DFT-PBEsol gives rock-salt ZnO [Fm-3m] (-0.5% uniaxial strain along [111]) a volume of 9.7 Å³ per atom. As measured, unstrained ZnO (P63mc) has a volume of 11.80 Å³/atom (diffraction).
DFT-r2SCAN gives tetragonal Ba₂Ca₄TiO₈ [I4/mmm] a volume of 16.5 Å³ per atom.
PET-MAD-S 1.6 (machine-learned potential) predicts that tetragonal Ba₂SeH₂ [I4/mmm] (+1.6% uniaxial strain parallel to [100]) has a volume of 24.4 Å³ per atom.
DFT-PBEsol gives tetragonal V₃Re₅ [P4/mmm] (remark: doubtful: two programs disagree under PBEsol) a reflectance at 589 nm of 50.34 %, an extinction coefficient at 589 nm of 2.584 and an extinction coefficient at 193 nm of 2.708.
PET-MAD-S 1.6 (machine-learned potential) gives monoclinic Lu₆O₃N₂ [C2/m] (-0.75% equibiaxial strain in (100)) an energy relative to the unstrained cell of 1.506 meV/atom and a mean in-plane stress, positive in tension of -2.265 GPa.
DFT (LDA) predicts that monoclinic Ga₄AlSb₅ [Cm] (-0.8% equibiaxial strain in (112̄0)) has an energy relative to the unstrained cell of 1.330 meV/atom and a mean in-plane stress, positive in tension of -0.967 GPa.
PET-MAD-S 1.6 (machine-learned potential) predicts that TaTiNb5Pd [Immm] (+1.2% uniaxial strain along [100]) has a volume of 17.5 Å³ per atom.
MACE-MPA-0 (machine-learned potential) gives monoclinic SrBa₂YTe₄ [P2/m] (using the SrCa₂YTe₄ cell parameters) a shear modulus (Hill average) of 29.13 GPa, a Young's modulus (Hill average) of 76.52 GPa, a Poisson's ratio (Hill average) of 0.314, a longitudinal speed of sound in a polycrystal of 4.190 km/s, a transverse speed of sound in a polycrystal of 2.184 km/s and an elastic Debye temperature of 227.6 K.
rev-vdW-DF2 gives SnPtS3Se [Pm] an energy of formation of -0.48 eV per atom.
WC predicts that monoclinic La₂AlLuO₆ [Pm] (+2% uniaxial strain parallel to [001]) (remark: doubtful) has a hole mass (harmonic mean over directions) of 2.886 m_e.
DFT (LDA) predicts that trigonal BaSrS₂O₈ [P3̄m1] has a bulk modulus of 72 GPa.
mBJ gives Cs4Ag2AsSb [Amm2] (remark: doubtful) a mean electron mass of 0.56 electron masses.
DFT (LDA) predicts that trigonal Ta₂Re₂STe₇ [P3m1] has a net moment of 0.00 μB per atom.
DFT-PBEsol gives rhombohedral Pt₂AgIn₄ [R3̄m] (using the Ni₂AgIn₄ cell parameters) a density of states within about 0.2 eV of the Fermi level of 0.394 states/eV per atom, a shear modulus (Hill average) of 15.53 GPa, a Young's modulus (Hill average) of 45.09 GPa, an elastic constant C11 of 154.5 GPa, an elastic constant C12 of 152.0 GPa and an elastic constant C13 of 143.2 GPa.
DFT-HSE06 predicts that rhombohedral Ti₂PtAl₃ [R3̄m] has an energy of formation of -0.73 eV per atom.
TM gives orthorhombic YNiLi [Pmma] an energy of formation of -0.13 eV per atom.
DFT-PBEsol gives Au2CuPbS4 [I-42m] a lowest optical phonon at the zone centre (negative if imaginary) of 34.90 cm⁻¹.
DFT-r2SCAN gives tetragonal MnNi₂Al₃ [P4/mmm] a bulk modulus of 127 GPa.
EV93 gives monoclinic In₂Ga₂SSe₃ [Pm] (-3.6% equibiaxial strain in (001)) (remark: doubtful) a mean electron mass of 0.30 electron masses.
DFT-r2SCAN gives Pt3Co4Ni [Pm] a density of states within about 0.2 eV of the Fermi level of 0.808 states/eV per atom, a spin polarisation near the Fermi level of -67.39 % and a largest spin moment on one atom of 2.079 μB.
DFT-HSE06 predicts that orthorhombic W₅Co [Cmmm] (-1.5% uniaxial strain parallel to [100]) (remark: doubtful) has a volume of 15.1 Å³ per atom.
HISS predicts that cubic CrGa [Fd3̄m] has a net moment of 0.00 μB per atom.
B3PW91 gives SrCu3Ge4O12 [Im-3] (on the lattice of SrCu3Sn4O12) a calculated band gap of 2.15 eV.
DD-r2SCANH predicts that tetragonal KGaSiS₄ [I4̄] has a calculated smallest direct gap of 5.161 eV.